First-principles data

Q: What does SevenNet-0 (machine-learned potential) give for MnFe2Ge (space group Fm-3m) (remark: not the ground state; without LO-TO splitting)?
A: The top optical phonon is 210 cm⁻¹.

Q: What does r²SCAN+D3(BJ)-ATM give for LiAg3O2 (space group R-3m, #166) (remark: without LO-TO splitting)?
A: The top optical phonon is 830 cm⁻¹.

Task: estimate the revPBE result for NaNbS2 (space group P6_3/mmc, #194) (remark: without LO-TO splitting).
Answer: top optical phonon 399 cm⁻¹

Task: estimate the DFT-r2SCAN result for ordered Hf0.5Ti0.5N (space group P4/mmm, #123) (remark: without LO-TO splitting).
Answer: top optical phonon 566 cm⁻¹

Task: estimate the DFT-PBEsol result for Ruddlesden-Popper strontium orthotitanate (space group I4/mmm, #139) (remark: without LO-TO splitting).
Answer: top optical phonon 557 cm⁻¹
In experiments on Sr2TiO4 (I4/mmm), the highest zone-centre phonon is 578 cm⁻¹ (powder, Raman).

Task: estimate the DFT-PBEsol result for ordered Ga0.5Al0.5N (space group P3m1, #156) (remark: without LO-TO splitting).
Answer: top optical phonon 700 cm⁻¹

Task: estimate the DFT-PBEsol result for marcasite-type ruthenium diarsenide (remark: without LO-TO splitting).
Answer: top optical phonon 306 cm⁻¹

Q: What does PET-OMAD-S (machine-learned potential) give for PtCu4Al2 (space group R3m) (remark: without LO-TO splitting)?
A: The top optical phonon is 345 cm⁻¹.

Q: What does Stillinger-Weber (force field) give for Cd6S3SeTe2 (space group P3m1, #156) (remark: without LO-TO splitting)?
A: The top optical phonon is 361 cm⁻¹.

Task: estimate the DFT-PBE result for platinum silicide (space group P2_13, #198) (remark: without LO-TO splitting).
Answer: top optical phonon 287 cm⁻¹

Task: estimate the MACE-MPA-0 (machine-learned potential) result for ordered ZnS0.5Te0.5 (space group R3m, #160) (+2.25% uniaxial strain parallel to [0001]) (remark: without LO-TO splitting).
Answer: top optical phonon 247 cm⁻¹

Task: estimate the Stillinger-Weber (force field) result for HgCdSeTe (space group Pmm2) (remark: without LO-TO splitting).
Answer: top optical phonon 232 cm⁻¹

Task: estimate the SevenNet-l3i5 (machine-learned potential) result for indium arsenide (+3% equibiaxial strain in (110)) (remark: without LO-TO splitting).
Answer: top optical phonon 196 cm⁻¹
In experiments on unstrained InAs (F-43m), the highest zone-centre phonon is 215 cm⁻¹ (polycrystal, far-infrared reflectivity).

Task: estimate the SevenNet-0+D3(BJ) (machine-learned potential) result for PbLaScO4 (space group I4mm, #107) (remark: without LO-TO splitting).
Answer: top optical phonon 549 cm⁻¹

Task: estimate the DFT-PBE result for magnesium tin nitride (space group R3m, #160) (at the lattice parameters of MgGeN2) (remark: doubtful; without LO-TO splitting).
Answer: top optical phonon 747 cm⁻¹

Q: What does PET-OMat-S (machine-learned potential) give for CrFePd2P2 (space group P-62m, #189) (remark: without LO-TO splitting)?
A: The top optical phonon is 396 cm⁻¹.

Q: What does DFT-PBE give for ordered YGa0.5Al0.5N2 (space group P3m1, #156) (P = 3 GPa) (remark: without LO-TO splitting)?
A: The top optical phonon is 762 cm⁻¹.

Q: What does DFT-PBE give for LiGaF4 (space group R-3m, #166) (remark: without LO-TO splitting)?
A: The top optical phonon is 537 cm⁻¹.

Q: What does DFT-PBEsol give for K2CaC2O6 (space group R-3m) (-1% biaxial strain in the (10-10) plane) (remark: without LO-TO splitting)?
A: The top optical phonon is 1425 cm⁻¹.
In experiments on unstrained K2CaC2O6 (R-3m), the highest zone-centre phonon is 1401 cm⁻¹ (Raman spectroscopy).

Q: What does DFT-PBEsol give for Ta2CS (space group R-3m, #166) (-1.2% equibiaxial strain in (10-10)) (remark: without LO-TO splitting)?
A: The top optical phonon is 733 cm⁻¹.

Task: estimate the DFT-r2SCAN result for ordered Al0.25In0.75As (space group P-43m, #215) (at the lattice parameters of AlIn3P4) (remark: without LO-TO splitting).
Answer: top optical phonon 381 cm⁻¹

Task: estimate the SevenNet-0 (machine-learned potential) result for Co2ZrSi2 (space group I4/mmm, #139) (-2.25% uniaxial strain parallel to [110]) (remark: without LO-TO splitting).
Answer: top optical phonon 451 cm⁻¹

Q: What does DFT-PBE give for sodalite-type magnesium oxide (-3% equibiaxial strain in (001)) (remark: without LO-TO splitting)?
A: The top optical phonon is 727 cm⁻¹.
In experiments on unstrained MgO (rocksalt, Fm-3m), the highest zone-centre phonon is 401 cm⁻¹ (powder, IR absorption).

Q: What does MACE-MPA-0 (machine-learned potential) give for ordered Cd0.5Zn0.5Mn2O4 (space group F222, #22) (remark: doubtful; without LO-TO splitting)?
A: The top optical phonon is 634 cm⁻¹.